Compound	Symmetry	System	lab value	Functional	Result
tetragonal silver aluminum diselenide	P4<sub>2</sub>/m	-	AgAlSe2 (chalcopyrite, I-42d): band gap 2.55 eV	HSE06 hybrid DFT	calculated lowest direct bandgap 3.675 eV
tetragonal magnesium acetylide	P4<sub>2</sub>/mnm	(100) facet, 7.8 Å thin film	-	HISS	calculated lowest direct bandgap 4.810 eV
InGa5Se2S4	Cm	-	-	HSE06+D3	calculated lowest direct bandgap 2.152 eV
monoclinic CdZn<sub>4</sub>Se<sub>2</sub>Te<sub>3</sub>	Cm	(010) facet, 4.2 Å thin film	-	HISS	calculated lowest direct bandgap 3.438 eV
HfTiSe4	C2/m	sheet, 1 layer	-	HSE12	calculated lowest direct bandgap 0.858 eV
SrMgSi	Pnma	(100) surface, 7.7 Å film	-	r2SCAN meta-GGA	calculated lowest direct bandgap 0.254 eV
cubic cesium tetrahydroborate	F-43m	(001) facet, 3.6 Å thin film	-	HSE06 hybrid DFT	calculated lowest direct bandgap 6.269 eV
monoclinic diarsenic trioxide	C2	-	As2O3 (monoclinic, P21/c): band gap 4.0 eV	rVV10	calculated lowest direct bandgap 3.679 eV
Mg2SnSiP4	I-4	(100) surface, 14.5 Å film	-	DFT-LDA	calculated lowest direct bandgap 1.046 eV
orthorhombic caesium selenide	Fdd2	-	-	HSE06 hybrid DFT	calculated lowest direct bandgap 3.134 eV
MgBe2P2	P-3m1	(11-20) surface, 7.3 Å film	-	HSE06 hybrid DFT	calculated lowest direct bandgap 2.108 eV
monoclinic ordered MoS<sub>1.5</sub>Te<sub>0.5</sub>	P2/m	two-dimensional crystal, number of layers: 2	-	r2SCAN+D3(BJ)	calculated lowest direct bandgap 1.496 eV
trigonal GaB<sub>2</sub>P<sub>2</sub>Sb	P3m1	(11-20) facet, 9.0 Å thin film	-	HSE06 hybrid DFT	calculated lowest direct bandgap 1.123 eV
trigonal In<sub>2</sub>Ga<sub>4</sub>As<sub>3</sub>Sb<sub>3</sub>	P31m	(10-10) facet, 6.4 Å thin film	-	HISS+SOC	calculated lowest direct bandgap 1.631 eV
rhombohedral ScIn<sub>3</sub>GaN<sub>5</sub>	R3m	(11-20) facet, 6.9 Å thin film	-	AM05	calculated lowest direct bandgap 1.012 eV
KHBr2	I4/mcm	(100) surface, 10.9 Å film	-	HSE06 hybrid DFT	calculated lowest direct bandgap 5.604 eV
rhombohedral rubidium hydrogen sulfide	R3m	-	-	HSE06 hybrid DFT	calculated lowest direct bandgap 4.184 eV
monoclinic hafnium pentatelluride	Cm	-	HfTe5 (Cmcm): band gap 0.01 eV (single crystal, 4.2 K, magneto-infrared Landau level spectroscopy)	r2SCAN+rVV10	calculated lowest direct bandgap 0.669 eV
monoclinic SnZnO<sub>2</sub>	Pm	(010) facet, 5.1 Å thin film	-	DFT (PBEsol)	calculated lowest direct bandgap 1.488 eV
tetragonal K<sub>2</sub>NaScF<sub>6</sub>	I4/m	(100) facet, 8.9 Å thin film	-	DFT (PBEsol)	calculated lowest direct bandgap 4.999 eV
monoclinic BaCuBiSe<sub>3</sub>	P2<sub>1</sub>/m	-	-	AM05	calculated lowest direct bandgap 0.610 eV
Cd3ZnS2Se2	Amm2	(010) surface, 10.5 Å film	-	HSE06 hybrid DFT	calculated lowest direct bandgap 2.035 eV
Cs2RbGaF6	Fm-3m	(110) surface, 9.7 Å film	-	HSE06 hybrid DFT	calculated lowest direct bandgap 6.906 eV
SrHN	I4mm	-	-	HSE06 hybrid DFT	calculated lowest direct bandgap 3.061 eV
orthorhombic thallium(I) triiodide	Pnma	(001) facet, 14.4 Å thin film	-	DFT (PBEsol)	calculated lowest direct bandgap 1.666 eV
monoclinic SnTaNbO<sub>6</sub>	Cm	-	-	HSE06 hybrid DFT	calculated lowest direct bandgap 3.876 eV
monoclinic bismuth niobate	C2/c	(010) facet, 5.6 Å thin film	BiNbO4 (P-1): optical gap 3.36 eV (at an unstated temperature, by diffuse reflectance, on a polycrystal)	HSE06 hybrid DFT	calculated lowest direct bandgap 4.251 eV
tetragonal Ga<sub>4</sub>NPAs<sub>2</sub>	I-42m	-	-	HSE06 hybrid DFT	calculated lowest direct bandgap 1.007 eV
Bi2Te3	R3m	sheet, 3 layers	bulk Bi2Te3 (R-3m): smallest direct gap 0.18 eV	HISS	calculated lowest direct bandgap 1.037 eV; harmonic average of the effective mass of holes over crystal directions 1.300 m0
monoclinic ordered HfS<sub>1.75</sub>Se<sub>0.25</sub>	Cm	two-dimensional crystal, 1 monolayer	-	MS0	calculated lowest direct bandgap 1.452 eV
monoclinic Tl<sub>3</sub>In<sub>2</sub>I<sub>5</sub>	C2/m	-	-	r2SCAN meta-GGA	calculated lowest direct bandgap 1.931 eV
orthorhombic arsenic dioxide	Pnma	two-dimensional crystal, number of layers: 2	-	HSE06+D3	calculated lowest direct bandgap 5.391 eV